Be$_2$HgSTe$_4$Zn$_2$ [P1] by r²SCAN => heat of formation -0.49 eV atom⁻¹
Al$_3$Au$_4$La [P4/mmm], same cell size and shape as LaAu$_4$Ga$_3$ by HISS => calculated bandgap 0.00 eV
Al$_6$STe$_2$ [C2/m] by PBEsol => Al-site bond distance averaged over the first neighbor shell 2.887 Å
TaCu [P4/mmm] by r²SCAN => theoretical density 13.70 g/cc, mean nearest-neighbor separation 2.748 Å, unit-cell edge length a 2.775 Å, unit-cell parameter c 3.848 Å, mean distance d$_{avg}$ of the 14 nearest atoms from the Cu site 2.913 Å
Ba$_6$O$_8$Sn [Fm$\bar{3}$m] by rigid-ion Morse (force field) => polycrystalline longitudinal sound velocity 4.226 km/s, transverse wave speed c$_T$ in a polycrystalline solid 2.397 km/s, Debye temperature Θ$_D$ from the average sound velocity 288.0 K
ZrPt8 [I4/mmm] by v2-sregTM => calculated bandgap 0.00 eV
Cl$_4$Cs$_2$InK [Cm] by PBEsol => lowest optical phonon frequency at Γ (imaginary shown as negative) 26.07 cm-1
O$_8$VW$_3$ [Immm] by r²SCAN => total magnetic moment per atom 0.07 μ_B/atom
BrOTl [Pmmn] by r2SCAN+D3(BJ) => G$_{Hill}$ 15.22 GPa, Hill Young's modulus E$_H$ 39.23 GPa, VRH Poisson's ratio 0.289
NiTa$_3$ [Pm$\bar{3}$n], same cell size and shape as Ta$_3$Pd by PBEsol => largest single-site spin moment (m$_{max}$) 0.000 μB, VRH Poisson's ratio 0.280, polycrystalline longitudinal sound velocity 4.419 km/s, transverse wave speed c$_T$ in a polycrystalline solid 2.441 km/s, Debye temperature Θ$_D$ from the average sound velocity 315.4 K
CoPt$_3$ [P4/nmm] by PET-OMat-S (machine-learned potential) => atomic volume 14.5 Å3/atom; vs lab value: CoPt3 (Pm-3m): volume = 14.06 Å³/atom (diffraction)
P$_9$S$_2$Se$_4$ [P$\bar{1}$] by r²SCAN => atomic volume 22.2 Å3/atom